Hg substituting for In in La2InBi5 in Cmmm (1 in 4) was studied in HSE06, where its electronic density of states near the Fermi level (within about 0.4 eV) equals 0.502 states/eV per atom. In3Ga3As2Sb4 in P3m1 was studied in PBEsol, where its calculated highest occupied to lowest unoccupied eigenvalue gap equals 0.000 eV. the ordered Mg0.6Zn0.4(100) surface in Immm (6.6-Å-thick slab) was studied in MS0 (remark: doubtful: it includes the strain energy of another functional's geometry), where its surface energy γ equals 0.88 J/m^2. Within PBEsol, MgCe2Si2 in P4/mbm is found to have an electronic density of states near the Fermi level (within about 0.4 eV) of 3.266 states/eV per atom and a maximum spin magnetic moment on a single atom of 0.499 Bohr magnetons. Experimentally, it has an ordered moment of 1.4 μB (for Ce, at 2 K, by neutron diffraction, on a single crystal). the Cd2HgSSe2(100) surface in Cmc21 (12.8-Å-thick slab) was studied in PET-MAD-S 1.6 (machine-learned potential), where its surface energy γ equals 0.33 J/m^2. Within BLYP, a neutral Al-on-Ir antisite in IrCoNi2Al4 in I4mm (32-atom cell, from the pure elements) (remark: doubtful: it includes the strain energy of another functional's geometry) is found to have an E_f of 2.45 eV. Within HSE06, CaF2-type nickel disilicide is found to have a mean atomic volume of 13.0 Å³/atom. Experimentally, it has a volume of 13.17 Å³/atom (diffraction). Within r²SCAN+D3(BJ)-ATM, HfTiNbPd in P4mm is found to have a mean atomic volume of 17.5 Å³/atom. Within r²SCAN+SOC, the NbZnGa(100) surface in P4/nmm (3.7-Å-thick slab) is found to have a surface energy γ of 1.88 J/m^2. Within PBEsol, Ga4Si2TeSe in I-4 is found to have a harmonic mean of the directional hole effective masses of 0.132 m_0, an isotropic shear modulus μ (Hill approximation) of 32.20 GPa, an isotropic Young's modulus in the Voigt–Reuss–Hill (VRH) scheme of 81.87 GPa, a highest Γ-point phonon frequency of the simulation cell of 407.6 1/cm, an excess enthalpy over a mechanical mixture of I-42d Ga2SiTe and I-42d Ga2SiSe of 7.655 meV atom⁻¹ and a ν_VRH of 0.271. Within vdW-DF2, As substituting for Si in Sn2Ge5Si in Pmm2 (1 in 4) is found to have a calculated highest occupied to lowest unoccupied eigenvalue gap of 0.000 eV. Within r²SCAN+D3(BJ)-ATM, a hydrogen dopant on an oxygen site (H_O) in scheelite-type yttrium vanadate in I41/a (12.5% H doping) is found to have a total spin magnetic moment of the cell of 1 Bohr magnetons and a maximum spin magnetic moment on a single atom of 0.763 Bohr magnetons. A neutral silicon vacancy defect (VSi) (next to 2 Mo, 5 Si and 3 Ta) in TaNb2Mo2Si10 in Fmmm (supercell of 45 atoms) was studied in r2SCAN, where its electronic density of states near the Fermi level (within about 0.4 eV) equals 0.329 states/eV per atom. the NdY3S6(100) surface in P21/m (10.3-Å-thick slab) was studied in HSE06, where its calculated band-gap energy equals 1.19 eV. The (001) surface of AgIn4 in I4/m (9.8 Å film) was studied in PET-OMat-S (machine-learned potential) (remark: doubtful: the cells may differ in a second way, such as a distortion that only some of them made, so their differences needn't come from the stated change), where its surface energy γ equals 0.25 J/m^2. Ba2ZrRuO6 in Fm-3m was studied in PBEsol, where its electronic density of states near the Fermi level (within about 0.4 eV) equals 0.297 states/eV per atom, its spin polarisation near the Fermi level equals -56.81 % and its maximum spin magnetic moment on a single atom equals 1.175 Bohr magnetons. A gallium dopant on a tin site (GaSn) in SnSb2Te4 in R-3m (on 1 of 4 sublattice sites) was studied in rev-vdW-DF2, where its calculated highest occupied to lowest unoccupied eigenvalue gap equals 0.000 eV. The (110) surface of Ba5Bi2O2 in C2/m (10.3 Å film) was studied in LDA, where its ionization potential (IP) equals 3.44 eV. the BaBiS2F(100) surface in P4/nmm (10.3-Å-thick slab) was studied in LDA (remark: doubtful: it includes the strain energy of another functional's geometry), where its surface energy γ equals 0.72 J/m^2. the Pb3Sn2SeTe4(100) surface in Imm2 (8.9-Å-thick slab) was studied in PBEsol, where its E_vac − E_CBM equals 3.96 eV. the BeCdO2(110) surface in I-42d (8.2-Å-thick slab) was studied in PBEsol, where its calculated minimum direct energy gap equals 1.821 eV. The (11-20) surface plane of ScSe (scandium monoselenide) in P-6m2 (16.3-Å-thick slab) was studied in HSE06 (remark: doubtful: it includes the strain energy of another functional's geometry), where its surface energy γ equals 0.73 J/m^2. The (010) surface plane of HfSb2 (hafnium diantimonide) in Pnnm (18.7-Å-thick slab) was studied in r²SCAN+SOC (remark: doubtful: it includes the strain energy of another functional's geometry), where its surface energy γ equals 0.84 J/m^2. Within PBEsol, Ir substituting for Pt in Rh2PtNi in P4/mmm (1 in 8) (remark: doubtful: the average over energy may be far from the value at the Fermi level itself, and can even change the other way) is found to have a spin polarisation near the Fermi level of -15.50 %. A tellurium dopant on an antimony site (TeSb) (site 3 of 5) in Ga4Al2AsSb5 in P3m1 (on 1 of 20 sublattice sites) was studied in r2SCAN, where its a equals 4.312 Å, its length of lattice vector c equals 21.07 Å, its average nearest-neighbor distance at the 4-coordinate dopant site equals 2.761 Å and its relative change in mean atomic volume equals 0.745 %. Within HSE06, a neutral molybdenum vacancy defect (VMo) (site 2 of 2) in W3Mo4 in I4/mmm (supercell of 35 atoms) is found to have an electronic density of states near the Fermi level (within about 0.4 eV) of 0.430 states/eV per atom. Within PET-OMat-S (machine-learned potential), Y3AgAl3Ge2 in P-62m is found to have a formation energy per atom of -0.66 eV per atom. Within MACE-MPA-0 (machine-learned potential), a neutral niobium vacancy defect (VNb) (site 3 of 3) in TaNbCN in P3m1 (48-atom cell, chemical potentials of the pure elements) is found to have an E_f of 2.84 eV. Within SevenNet-l3i5 (machine-learned potential), Mn3CuO4 in Fmmm is found to have a ΘD (elastic) of 277.7 K. the CoAg(10-10) surface in P-3m1 (7.0-Å-thick slab) was studied in r2SCAN, where its net magnetic moment μ equals 0.98 μB/atom. The (001) surface of Pd2AsSe in P21/c (8.5 Å film) was studied in AM05, where its electronic density of states near the Fermi level (within about 0.2 eV) equals 0.469 states/eV per atom. A neutral P-on-Hg antisite in Cs4HgP2 in R-3m (28-atom cell) was studied in r2SCAN, where its average outward displacement of the defect's nearest neighbors equals -0.461 Å and its maximum displacement of a host atom from its unrelaxed position equals 0.582 Å.